Computed values

HfPtSi (F-43m) was studied in rVV10, where its V/N equals 19 Å³/atom. As measured, HfPtSi (Pnma) has a volume of 15.91 Å³/atom (diffraction).
Zn5Se4Te (I-4m2) was studied in r²SCAN, where its crystallographic density D_x equals 5.367 g/cm³, its average nearest-neighbor distance ⟨d_NN⟩ equals 2.480 Å, its unit-cell parameter a equals 4.077 Å, its unit-cell edge length c equals 28.68 Å and its mean bond length between the Zn site and its 4 nearest neighbours equals 2.493 Å.
RhNiAl2 (P4/mmm) was studied in MACE-MPA-0 (machine-learned potential), where its V/N equals 13 Å³/atom.
Within PBE, LiBGeO4 (I-4) (+1.2% biaxial strain in the (001) plane) is found to have a calculated VBM–CBM gap of 4.7 eV.
rock-salt nickel oxide ((001) plane strained biaxially by +0.75%) was studied in LDA (VWN) (remark: not the ground state), where its total magnetic moment per atom equals 0.0 Bohr magnetons per atom.
In2AlBi3 (P3m1) was studied in PBEsol, where its lowest zone-center optical phonon frequency (negative if imaginary) equals 15.97 cm⁻¹.
Ga3Sb2As (I-4m2) was studied in SevenNet-l3i5 (machine-learned potential), where its formation energy per atom equals -0.2 eV per atom.
CsAuSe (Cmcm) was studied in r2SCAN+D3(BJ), where its V/N equals 35 Å³/atom. In the lab, it shows a volume of 35.34 Å³/atom (diffraction).
Pt (Fm-3m) was studied in optB88-vdW, where its bulk modulus B_0 equals 241 GPa. Experimentally, it has a bulk modulus of 282.7 GPa (fcc, 300 K).
Within SevenNet-0+D3(BJ) (machine-learned potential), LuYAl2O6 (I-42m) is found to have a lowest zone-center optical phonon frequency (negative if imaginary) of -174.0 cm⁻¹.
FeCo9 (Amm2) was studied in PBE, where its DOS near E_F (about ±0.2 eV) equals 0.936 states/eV per atom, its spin polarization near the Fermi level equals -65.83 % and its maximum local spin moment equals 2.503 μB.
PdNiGe2 (Pmn21) (uniaxially strained by +4.5% along [001]) was studied in PBEsol, where its DOS near E_F (about ±0.2 eV) equals 0.310 states/eV per atom, its E_strain equals 9.004 meV atom⁻¹ and its uniaxial stress (+ tensile, − compressive) equals 4.608 GPa.
Ge4SSe2Te (Pm) was studied in rev-vdW-DF2, where its reciprocal of the direction-averaged inverse hole effective mass equals 0.315 m₀.
Al3B5N8 (Pmm2) was studied in rev-vdW-DF2, where its unit-cell parameter a equals 5.451 Å, its unit-cell parameter b equals 6.549 Å, its unit-cell edge length c equals 4.829 Å, its crystallographic density D_x equals 2.380 g/cm³ and its average nearest-neighbor distance ⟨d_NN⟩ equals 1.516 Å.
Within MACE-MPA-0 (machine-learned potential), AuCrO2 (R-3m) is found to have a V/N of 13 Å³/atom.
Within PET-OMat-S (machine-learned potential), YInAlN3 (Imm2) is found to have a formation energy per atom of -0.8 eV per atom.
Within PBE+U, CaPbV2O6 (Amm2) is found to have a V/N of 13 Å³/atom.
Within MACE-MPA-0 (machine-learned potential), Pb4SSeTe2 (P2/m) is found to have a formation energy per atom of -0.5 eV per atom.
A free-standing 2D crystal of MoSeTe (biaxially strained in plane by +3%) was studied in PBEsol (remark: doubtful), where its DOS near E_F (about ±0.2 eV) equals 0.245 states/eV per atom.
half-Heusler PtMnSb was studied in PBE, where its DOS near E_F (about ±0.2 eV) equals 0.271 states/eV per atom, its mean carrier speed at the Fermi energy equals 7.815 10⁵ m/s, its spin polarization near the Fermi level equals 72.13 % and its maximum local spin moment equals 4.042 μB. Experimentally, it has an ordered moment of 4.02 μB (for Mn, XMCD sum rules).
Within PBE, Mg2Mn4S5Se (P3m1) is found to have a total magnetic moment per atom of 1.7 Bohr magnetons per atom.
Within PBEsol, polar orthorhombic hafnium oxide (Pca21) ((010) plane strained biaxially by +1.6%) is found to have a lowest zone-center optical phonon frequency (negative if imaginary) of 118.6 cm⁻¹, a mean high-frequency relative permittivity of 5.065 and a polarization-averaged long-wavelength refractive index of 2.251. Experimentally, unstrained HfO2 (phase not stated) has an electronic permittivity of 4 (from refractive index squared) and a refractive index of 2.08 (at 600 nm, 298 K).
Within rigid-ion Morse (force field), CoZnCr4O8 (F-43m) is found to have a V/N of 10 Å³/atom.
GaAl3N4 (P3m1) (uniaxially strained by +1.6% along [0001]) was studied in PBEsol, where its avg. transverse strain ε_T equals -0.303 %.
Within HSE06@PBE, Na2LiClBr2 (P3m1) ((0001) plane strained biaxially by -2%) is found to have a calculated VBM–CBM gap of 5.4 eV.
LaRu3Pb2 (P6/mmm) was studied in SevenNet-l3i5 (machine-learned potential), where its lowest zone-center optical phonon frequency (negative if imaginary) equals -113.2 cm⁻¹.
SnSiO4 (Cmmm) ((001) plane strained biaxially by -1%) was studied in PBE, where its total (electronic + ionic) dielectric constant equals 14.
TaWCo3Cu (R3m) ((0001) plane strained biaxially by -0.5%) was studied in MACE-MPA-0 (machine-learned potential), where its E_strain equals 0.738 meV atom⁻¹ and its avg. in-plane stress (+ = tension) equals -1.946 GPa.
CsRbClI (P4mm) was studied in GW (G₀W₀@LDA), where its calculated E_g (direct) equals 6.356 eV.
germanium (Ia-3) ((110) plane strained biaxially by +1.5%) was studied in PBE, where its V/N equals 23 Å³/atom. Experimentally, unstrained Ge (Fd-3m) has a volume of 22.63 Å³/atom (diffraction).
Pb3S2Se (P-3m1) (-0.75% uniaxial strain along [11-20]) was studied in WC (remark: doubtful: the gap is so narrow that the bands may be crossed or inverted), where its calculated E_g (direct) equals 0.161 eV.
RuPd2Co3Si3 (Amm2) was studied in MACE-MPA-0 (machine-learned potential), where its V/N equals 12 Å³/atom.